Calculated properties

Task: estimate the LAK result for ScTiCuGa (P4mm).
Answer: enthalpy of formation -0.3 eV atom⁻¹

Q: What does PBEsol+DMFT give for YNiGa2 (R-3m)?
A: The calculated band gap is 0.0 eV.

Task: estimate the GGA-PBEsol result for Ag2Bi2SeSF4 (Amm2).
Answer: direction-averaged hole mass m_h (harmonic mean) 0.518 m_0 and highest Gamma-point phonon wavenumber of the calculated cell 384.3 cm-1

Task: estimate the DD-r2SCANH result for NaLi3Se2 (P-4m2).
Answer: calculated band gap 4.9 eV

Q: What does HSE give for CoAuIn3 (P3m1) (at 9 GPa)?
A: The calculated band gap is 0.0 eV.

Q: What does MS1 give for BaZrSe2 (P63/mmc)?
A: The density of states within about 0.2 eV of the Fermi energy is 0.605 states/eV per atom.

Task: estimate the HSE result for ordered CdS0.4Se0.6 (R3m) (remark: without LO-TO splitting).
Answer: highest phonon wavenumber at q = 0 (without LO–TO splitting) 290 cm-1

Task: estimate the optB88-vdW result for Sn3S5Te (P3m1).
Answer: calculated band gap 0.0 eV

Q: What does r2SCAN+rVV10 give for ScSb3STe5 (R3m)?
A: The electron effective mass m* is 0.21 m_0.

Q: What does r²SCAN give for LiBiF6 (P312)?
A: The calculated E_g^dir is 3.674 eV.

Q: What does SOGGA11-X give for ordered BaAs0.5P3.5 (P1)?
A: The calculated E_g^dir is 3.135 eV.

Task: estimate the OFR2 result for CaAg2GeSi (I4mm).
Answer: density of states within about 0.2 eV of the Fermi energy 0.288 states/eV per atom

Task: estimate the r²SCAN result for Y2PtAu (Fm-3m).
Answer: mass per unit volume 10.73 g cm⁻³, mean NN distance 3.059 Å, lattice parameter a 7.065 Å and mean Au-site bond distance (CN = 8) 3.059 Å

Q: What does r2SCAN+rVV10 give for RbK2ReO4 (I-4) (+1.6% biaxial strain in the (001) plane)?
A: The calculated E_g^dir is 2.587 eV.

Q: What does MS-B86bl give for Ta3Sn (Cmcm)?
A: The density of states within about 0.2 eV of the Fermi energy is 0.821 states/eV per atom.

Q: What does PET-MAD-S 1.6 (machine-learned potential) give for rock-salt TiC (Fm-3m) (+1.5% uniaxial strain along [001])?
A: The mean atomic volume is 10 Å³ per atom.
Experimentally, unstrained TiC (Fm-3m) has a volume of 10.13 Å³/atom (diffraction).

Q: What does GGA-PBEsol give for K2Cd2OSe2 (C2/m)?
A: The mean atomic volume is 25 Å³ per atom.

Q: What does r²SCAN give for Ba2HfS2Se2 (I4/mmm) (remark: without LO-TO splitting)?
A: The highest phonon wavenumber at q = 0 (without LO–TO splitting) is 343 cm-1.

Q: What does HISS give for MgCdSn2P4 (I-4)?
A: The calculated band gap is 2.2 eV.

Q: What does HSE12s+SOC give for SrCu2Te2 (I4/mmm) (+1.2% uniaxial strain along [100])?
A: The calculated band gap is 1.0 eV.

Task: estimate the GAM result for AuBiTe2 (R-3m).
Answer: enthalpy of formation 0.0 eV atom⁻¹

Task: estimate the PBEsol+U result for Ti2N2O (I4/mmm) (remark: doubtful).
Answer: direction-averaged hole mass m_h (harmonic mean) 0.545 m_0

Task: estimate the GGA-PBEsol result for CdLiVO4 (Cmcm) (at 5 GPa).
Answer: lowest optical-branch frequency at the BZ center (negative for an imaginary mode) 90.05 cm-1, ε_∞ (isotropic average) 4.249 and long-wavelength index of refraction (isotropic average) 2.061

Task: estimate the vdW-DF-C09 result for ordered Al0.625In0.375 (Amm2).
Answer: density of states within about 0.4 eV of the Fermi energy 0.441 states/eV per atom